First-principles data

formula; symmetry; system; experimental value; method; remark; result
Pb2ZrTiO6; Amm2; -; PbZr0.5Ti0.5O3 (alloy, P4mm): static permittivity 641 (298 K, capacitance bridge); DFT (PBE); -; static k value 131.8
rock-salt LaP; Fm-3m; -; -; DFT (PBE); without LO-TO splitting; highest Γ-point phonon frequency 157 cm^-1
CsKNiF6; F-43m; -; -; DFT (PBE); doubtful; reciprocal of the direction-averaged inverse hole effective mass 7.281 mₑ
PtAsF; -; sheet, +3% uniaxial strain in its plane, at right angles to a shortest lattice vector, other dimensions held; -; HSE06 hybrid DFT; doubtful; electron affinity 4.08 eV
MnCoPt4Al2; R-3m, rhombohedral; external pressure of 15 GPa; -; DFT (PBEsol); -; volume change -6.052 %
silica (SiO2); Pbca, orthorhombic; -; SiO2 (amorphous, fused quartz fiber): density 2.2 g/cm³; DFT (PBEsol); -; "mass per unit volume 4.093 g/cc; average nearest-neighbour interatomic distance 1.762 angstrom; lattice parameter along the a axis 4.695 angstrom; lattice constant b 8.305 angstrom; cell parameter along the c axis 5.001 angstrom; mean bond length between the Si site and its 6 nearest neighbours 1.782 angstrom"
ScAgF4; R-3m, rhombohedral; -; -; SevenNet-0 (machine-learned potential); -; "Hill-averaged shear modulus GH 13.01 GPa; aggregate Young's modulus Y (VRH) 36.85 GPa; elastic constant C11 100.9 GPa; elastic constant C12 81.28 GPa; elastic constant C13 52.35 GPa; elastic constant C33 95.04 GPa"
AgCu; P4/mmm, tetragonal; -; -; DFT (PBEsol); -; incompressibility 142 GPa
TiBiFe2O6; R3, rhombohedral; -1% (11-20) biaxial strain; -; DFT (PBEsol); -; "cell parameter along the c axis 13.92 angstrom; mass per unit volume 6.913 g/cc; average nearest-neighbour interatomic distance 1.981 angstrom; shortest Ti–X distance (X in the first shell) 1.932 angstrom; distance from titanium to the furthest atom in its first coordination sphere 2.054 angstrom; lattice strain perpendicular to the (11-20) planes 1.046 %"
BaCo2CN; Fmmm, orthorhombic; -; -; MACE-MPA-0 (machine-learned potential); -; frequency of the lowest Γ-point optical mode (negative values denote imaginary frequencies) -27.19 cm^-1
InAlO3; P6_3/mmc, hexagonal; -0.5% (0001) biaxial strain; -; DFT (PBEsol); -; "strain energy 0.665 meV per atom; half-trace of the in-plane stress tensor (compression negative) -1.691 GPa"
ZrGeSi4N8; Pm; -1.2% biaxial strain in the (001) plane; -; GFN1-xTB (tight binding); doubtful; reciprocal of the direction-averaged inverse hole effective mass 2.228 mₑ
ScGa2Al2N5; R3m, rhombohedral; external pressure of 10 GPa; -; DFT-LDA; -; conduction-band effective mass 1.46 mₑ
TaNbP2; Cm, monoclinic; +1.6% (010) biaxial strain; -; DFT (PBEsol); -; "lattice parameter along the a axis 11.96 angstrom; lattice constant b 3.267 angstrom; cell parameter along the c axis 10.12 angstrom; mass per unit volume 8.814 g/cc; average nearest-neighbour interatomic distance 2.530 angstrom; shortest Ta–X distance (X in the first shell) 2.525 angstrom"
Ni4Si3Ge; Pm, monoclinic; +3% [100] uniaxial strain; -; DFT (PBEsol); doubtful: the k-mesh, or the interpolation on it, may be too coarse; DOS within ~0.2 eV of EF 0.277 states/eV per atom
Rh2Au2CTe; P4mm, tetragonal; -; -; DFT (PBEsol); doubtful: it includes the strain energy of another functional's geometry; E_form 0.68 eV/atom
Sn4S7Te; R3m; +2% biaxial strain in the (0001) plane; -; HSE06 hybrid DFT; -; theoretical band-gap energy 0.98 eV
Ga4BAs2Sb3; R3m, rhombohedral; -; -; PET-MAD-S 1.6 (machine-learned potential); without LO-TO splitting; highest Γ-point phonon frequency 588 cm^-1
InAlN2; Cm; +1.5% uniaxial strain along [100]; -; DFT-LDA; -; "strain energy 1.763 meV per atom; uniaxial stress (+ tensile, − compressive) 3.275 GPa"
Cd3ZnTe2Se2; Amm2, orthorhombic; -1.2% [001] uniaxial strain; -; vdW-DF-cx; -; theoretical min. direct gap 0.577 eV
GeSnO3; Amm2, orthorhombic; -; -; DFT (PBEsol); -; reciprocal of the direction-averaged inverse hole effective mass 1.762 mₑ
SrAl2SnO6; I-42m, tetragonal; -; -; r2SCAN meta-GGA; -; conduction-band effective mass 0.37 mₑ
Mn4CoC2P; I4/mcm, tetragonal; -; -; DFT (PBE); -; magnetization M 0.00 Bohr magnetons per atom
4H-carbon; -; -; C (diamond, Fd-3m): highest zone-centre phonon 1332 cm⁻¹ (single crystal, Raman); DFT (PBEsol); without LO-TO splitting; highest Γ-point phonon frequency 1316 cm^-1
HfZr3O8; Pmm2, orthorhombic; -; -; HSE06+D3(BJ); -; theoretical min. direct gap 5.862 eV
Ba2TiSnO6; P4/mmm; +1.5% uniaxial strain along [100]; -; revTPSS; doubtful; reciprocal of the direction-averaged inverse hole effective mass 1.093 mₑ
Fe5Co4Ni; Cmmm, orthorhombic; +2.4% (001) biaxial strain; -; DFT (PBEsol); doubtful; strain energy 5.075 meV per atom
anti-La2O3-type Mg3Sb2; -; -; longitudinal speed of sound 3.794 km/s (polycrystal, resonant ultrasound spectroscopy), transverse speed of sound 1.98 km/s, Debye temperature 241 K (single crystal, calorimetric, T^3 term of low-temperature heat capacity); DFT (PBEsol); -; "elastic constant C44 16.69 GPa; Poisson's ratio (Voigt–Reuss–Hill average) 0.317; isotropic aggregate VP 4.167 km s⁻¹; polycrystalline transverse sound velocity 2.158 km s⁻¹; Debye temperature (elastic) 243.3 K"
Mn2OSe; I-4m2; -; -; DFT-LDA; not the ground state; magnetization M 1.51 Bohr magnetons per atom
Cd2ZnSTe2; Imm2, orthorhombic; -1% (001) biaxial strain; -; DFT-LDA; -; theoretical band-gap energy 0.50 eV
NaThCuS3; Cmcm; -; -; SevenNet-0 (machine-learned potential); -; cell volume per atom 22.9 Å3/atom
Ge3SiO8; Cmmm, orthorhombic; -; -; DFT (PBE); -; cell volume per atom 9.4 Å3/atom